| formula | space group | case | method | remark | result | measured |
|---|---|---|---|---|---|---|
| ScPdZn4 | F-43m | neutral Sc-on-Zn antisite defect, 24-atom supercell, referenced to the pure elements | r²SCAN | - | formation energy 1.12 eV | - |
| Fe4CoPt3 | I4/mmm | (100) surface, 7.5 Å film | HISS | doubtful: the cells may be in different spin or electronic states, so their differences needn't come from the stated change | magnetic moment 2.05 μ_B/atom | - |
| Y3Zn4Ga4 | C2/m | neutral Zn monovacancy, 33-atom supercell, referenced to the pure elements | r2SCAN+D3(BJ) | doubtful: it includes the strain energy of another functional's geometry | formation energy 1.35 eV | - |
| Y2CoZn(1 1 0) | P4/mmm | slab thickness = 7.2 Å | HSE | - | calculated electronic band gap 0.00 eV | - |
| RuAl8(1 0 0) | I4/mmm | slab thickness = 12.6 Å | HSE12s | - | electron work function 3.88 eV | - |
| Rb2CrCl4 | I4/mmm | - | r²SCAN | - | average volume per atom 28.8 A^3/atom | volume = 29.78 Å³/atom (diffraction) |
| Mg2CdTeO6 | R3 | neutral Cd vacancy, 40-atom cell, from the pure elements | GGA-PBEsol | - | formation energy 5.44 eV | - |
| SnC | R-3m | substitutional Sb on the Sn site, 1 out of 14 | TPSS | doubtful: it includes the strain energy of another functional's geometry | ΔE_sub 1.07 eV | - |
| WMo3S6Te2 | Pm | neutral interstitial Te, 24-atom supercell, referenced to the pure elements | LDA | doubtful: it includes the strain energy of another functional's geometry | formation energy 2.25 eV | - |
| MoPtPdNi(1 1 0) | P4mm | slab thickness = 5.7 Å | r2SCAN+rVV10 | - | DOS within ~0.2 eV of EF 0.915 states/eV per atom | - |
| Hf2Zr2C3 | P-1 | neutral C monovacancy (next to 4 Hf and 2 Zr), 28-atom supercell, referenced to the pure elements | GGA-PBEsol | - | formation energy 1.88 eV | - |
| Sn2Zr3Se8 | C2/m | (110) surface, 6.7 Å film | HSE | - | avg. NN distance rNN 2.595 angstrom; z_max − z_min of the slab's atomic positions 4.661 angstrom; shortest interatomic distance 2.510 angstrom | - |
| PtAg2Cu3 | R3m | (11-20) surface, 5.4 Å film | GGA-PBEsol | - | calculated electronic band gap 0.00 eV | - |
| Ag3SiTe4(0 1 0) | Pmn2_1 | slab thickness = 7.6 Å | HSE | doubtful: it includes the strain energy of another functional's geometry | surface energy per unit area 0.11 J/m^2 | - |
| Y4FeZn3 | P4/mmm | neutral Zn-on-Fe antisite defect, 32-atom supercell, referenced to the pure elements | HSE | doubtful: it includes the strain energy of another functional's geometry | formation energy -1.09 eV | - |
| Nb3B4 | C2/m | F substituting for B (9-fold site), 1 in 20 | HSE | - | ΔE_sub 1.26 eV | - |
| ordered ZnSe0.5Te0.5 | Pmm2 | neutral Se monovacancy (site 2 of 2), supercell size: 24 atoms | LDA | - | calculated largest energy gap near the Fermi level 0.749 eV; calculated ε(lowest unoccupied) − ε(highest occupied) 0.749 eV | undoped ZnSe0.5Te0.5 (alloy, F-43m): band gap = 2.12 eV |
| Sr2MgRh4Ge3 | C222 | Bi substituting for Ge (4-fold site), 1 in 9 | SG4 | - | DOS within ~0.4 eV of EF 0.453 states/eV per atom | - |
| B2 CsH(1 1 0) | - | slab thickness = 13.1 Å | r²SCAN | - | z_max − z_min of the slab's atomic positions 10.79 angstrom; shortest interatomic distance 3.192 angstrom | - |
| Ta2CuAl5 | P4/mmm | substitutional Mn on the Cu site, 1 out of 4 | MACE-MPA-0 (machine-learned potential) | - | ΔE_sub 0.41 eV | - |
| Ti9In3O2 | P-3m1 | substitutional Nb on the Ti site (13-fold site), 1 out of 18 | vdW-DF-C09 | doubtful: it includes the strain energy of another functional's geometry | ΔE_sub 0.28 eV | - |
| Ti3W2Zn | - | film, in (110) orientation,, around 9 Å in thickness | GGA-PBEsol | - | unit-cell parameter a 4.492 angstrom; lattice constant b 9.193 angstrom; avg. NN distance rNN 2.639 angstrom; geometric thickness (center to center of the outermost atoms) 6.748 angstrom | - |
| ZrGa2Al3(0 0 1) | C2/c | slab thickness = 7.8 Å | r2SCAN+SOC | - | electron work function 4.18 eV | - |
| Pd6SiSb2 | P-62m | (10-10) surface, 18.1 Å film | r²SCAN | - | DOS within ~0.2 eV of EF 0.312 states/eV per atom | - |
| VWGeSi3(0 1 0) | Amm2 | slab thickness = 9.0 Å | r²SCAN | - | electron work function 4.29 eV | - |
| La2Ni3PtSi2Ge2 | I2_12_12_1 | - | SevenNet-0 (machine-learned potential) | - | polycrystalline shear wave velocity 1.968 km s⁻¹; Debye characteristic temperature from elastic data 255.5 K | - |
| Hf2CuGe2 | C2/m | - | PET-MAD-S 1.6 (machine-learned potential) | - | average volume per atom 16.7 A^3/atom | - |
| Fe4PdNi5(1 1 0) | Pmmm | slab thickness = 6.1 Å | EAM (force field) | - | surface energy per unit area 1.54 J/m^2 | - |
| ordered In0.8Ga0.2Te(0 0 1) | Immm | slab thickness = 10.8 Å | HISS | - | DOS within ~0.2 eV of EF 0.323 states/eV per atom | - |
| InGa5P4As2 | C222 | substitutional Si on the As site, 1 out of 4 | LDA | - | calculated largest energy gap near the Fermi level 0.612 eV; calculated ε(lowest unoccupied) − ε(highest occupied) 0.000 eV | - |
| GeSi3C3Sn | P3m1 | - | HSE | doubtful: it includes the strain energy of another functional's geometry | formation energy from the elements 0.41 eV atom⁻¹ | - |
| ZrIrPt2 | P4/mmm | Na substituting for Zr, 1 in 8 | SG4 | doubtful: it includes the strain energy of another functional's geometry | ΔE_sub 4.29 eV | - |